Calculated properties

[DFT-r2SCAN] rhombohedral Na4Pu3S8V (R-3m): states at Fermi level with spin-orbit coupling = 0.74 per eV per atom
[DFT-r2SCAN] monoclinic AlCa2O6Os (P21/c): nearest neighbours (Al–O) = 1.90 Å, nearest neighbours (Os–O) = 1.96 Å, nearest neighbours (Ca–O) = 2.34 Å
[DFT-r2SCAN] orthorhombic AgBaIn3 (Cmcm): elastic constant (C44) = 26.3 GPa, elastic constant (C55) = 27.3 GPa, elastic constant (C66) = 28.6 GPa
[DFT-r2SCAN] tetragonal AlMoPt6 (P4/mmm): quadrupole coupling size (Al) = 0.165 MHz, highest NQR line (Al) = 0.049 MHz
[DFT-r2SCAN] La2Ir4GeP3 (P-4m2): states at Fermi level with spin-orbit coupling = 0.49 per eV per atom
[DFT-r2SCAN] orthorhombic La3P4Pd4 (Immm): bulk modulus = 116 GPa
[r2SCAN+rVV10] TaF5 (Pnma): volume = 15.1 Å³ per atom; vs experiment: TaF5 (C2/m): volume = 14.23 Å³/atom (diffraction)
[r2SCAN+rVV10] orthorhombic BrMnSbSe2 (Pnma): sizes of spin moments (with spin-orbit coupling, Mn) = 4.37 μB
[r2SCAN+rVV10] tetragonal Cl2Cs2I4Nb (I4/mmm): field gradient Vzz (Cl) = 4.77 ×10²¹ V/m², field gradient's asymmetry (Cl) = 0.00, quadrupole coupling size (Cl) = 9.41 MHz, highest NQR line (Cl) = 4.71 MHz
[DFT-r2SCAN] monoclinic Ag2Ba5Pd (C2/c): states at the Fermi level per eV per atom of its element (Ba 5d) = 0.67, states at the Fermi level per eV per atom of its element (Pd 4d) = 0.039, states at the Fermi level per eV per atom of its element (Ag 4d) = 0.016
[DFT-r2SCAN] orthorhombic Cr3Cu2MnS8 (Pmna): nearest neighbours (Cu–S) = 2.25 Å, nearest neighbours (Mn–S) = 2.36 Å, nearest neighbours (Cr–S) = 2.39 Å
[r2SCAN+U+rVV10] rhombohedral Cl8Cs3MnRb3 (R-3m): site moments (Mn) = 4.55 μB
[r2SCAN+rVV10] orthorhombic C12H12N4NiO4 (Fddd): bulk modulus = 24 GPa
[DFT-r2SCAN] TlBa2Nb3O10 (P4/mmm): distance to the next valence band = 0.00 eV
[r2SCAN+U] trigonal CeCoF6Tl (P-31c): formation energy = -3.08 eV per atom
[r2SCAN+rVV10] orthorhombic Rb3Sb2Tl (Ibam): mean Bader charge (Rb) = 0.73 e, mean Bader charge (Tl) = 0.05 e, mean Bader charge (Sb) = -1.12 e
[r2SCAN+U+rVV10] KAgCrBr6 (P312): states at the Fermi level per eV per atom of its element (Ag 4d) = 1.86, states at the Fermi level per eV per atom of its element (Cr 3d) = 0.12, states at the Fermi level per eV per atom of its element (Br 4p) = 0.87
[r2SCAN+rVV10 shifted to the HSE06 gap] orthorhombic Cl4HK5 (Immm): refractive index at 589 nm (along a) = 1.57, refractive index at 589 nm (along b) = 1.58, refractive index at 589 nm (along c) = 1.57
[r2SCAN+U shifted to the HSE06 gap] orthorhombic MnNa2O6Si2 (Pnnm): refractive index at long wavelengths = 1.62, electronic permittivity = 2.62, refractive index at 589 nm = 1.63, birefringence at long wavelengths = 0.005, birefringence at 589 nm = 0.006, Abbe number = 57
[r2SCAN+U] tetragonal CrFrK2O4 (I-42m): sizes of spin moments (with spin-orbit coupling, Cr) = 0.78 μB, net spin moment (with spin-orbit coupling) = 1.00 μB per formula unit
[DFT-r2SCAN] rhombohedral Ge4Ti6Y (R-3m): mean Bader basin volume (Y) = 15.4 Å³, mean Bader basin volume (Ti) = 12.8 Å³, mean Bader basin volume (Ge) = 25.0 Å³
[r2SCAN+rVV10 shifted to the HSE06 gap] monoclinic C12H14Cl4CuF2N2 (P21/c): refractive index at 589 nm (along b) = 1.80, refractive index at 589 nm (at 19° from c) = 1.81, refractive index at 589 nm (at 27° from a) = 1.84
[DFT-r2SCAN] tetragonal Mg3Pd12Te (P4/mmm): mean Bader basin volume (Mg) = 5.4 Å³, mean Bader basin volume (Pd) = 17.8 Å³, mean Bader basin volume (Te) = 18.5 Å³
[r2SCAN shifted to the HSE06 gap] 6H-BaO3Ti: onset of direct absorption at 1 per μm = 3.65 eV, calculated onset above band gap = 0.34 eV, onset of direct absorption at 10 per μm = 4.19 eV, direct absorption at 589 nm = 0.00 per μm, efficiency of an ideal solar cell 0.5 μm thick by direct absorption = 0.8 %